Simulation summary

With HSE, we obtain for GaAl7Ge8O28 (P1) a mean atomic volume of 11.6 Å³/atom.
Calculations on columbite-type calcium metaniobate with HSE yield a calculated direct gap Eg^dir of 5.35 eV.
Calculations on InRh₅Mg₄ (P4/mmm) with r²SCAN yield a magnetic moment per atom of 0.00 μB per atom.
With r²SCAN+rVV10, we obtain for Sc₃GeTe₂ (Fddd) a bulk modulus B of 73 GPa.
Calculations on the (0001) face of Cr₂InKO₈ (R-3) (atoms: as cut, against: CdTe) with r²SCAN+rVV10 yield a depth of the valence band maximum below the vacuum level in semilocal DFT of 6.40 eV and a semilocal EA of 3.45 eV.
With r²SCAN, we obtain for Ti₇Al₁₆PtO₄₀ (Fmm2) an E_f of -3.15 eV atom⁻¹.
With r²SCAN, we obtain for the (123) face of Sn₂BeMgP₄ (I-4) (remark: may be polar) an E_surf of 0.98 J/m2.
With r²SCAN, we obtain for Ta5Mo3 (P4/mmm) a mean atomic volume of 17.0 Å³/atom.
With HSE, we obtain for In₄CdSb₄S (R3m) a calculated direct gap Eg^dir of 0.29 eV.
With r²SCAN, we obtain for the (102) face of Pr₅Si₃ (I4/mcm) a work function Φ of 3.02 eV.
Calculations on Al₅Co₂Ta (I4/mmm) with r²SCAN yield a lowest antisite pair formation energy of 2.18 eV.
Calculations on the (001) surface of Co14Au (P42/mnm) with r²SCAN yield a work function Φ of 4.56 eV.
Calculations on CdI2-type zirconium(IV) selenide with rev-vdW-DF2 yield a mean atomic volume of 25.1 Å³/atom.
Calculations on In₃Mg (Pm-3m) with r²SCAN+rVV10 yield a bulk modulus B of 48 GPa.
Calculations on PdTa₂S₆ (C2/m) with optB86b-vdW yield a mean atomic volume of 19.4 Å³/atom. In experiments on PdTa2S6 (C2/m), the volume is 19.25 Å³/atom (diffraction).
With r²SCANh, we obtain for Sn₇MnO₁₆ (R-3) a calculated electronic band gap of 3.07 eV. Measurements on Sn0.875Mn0.125O2 (rutile (cassiterite), P42/mnm) find an optical gap of 3.55 eV (doped, film, 300 K, optical absorption).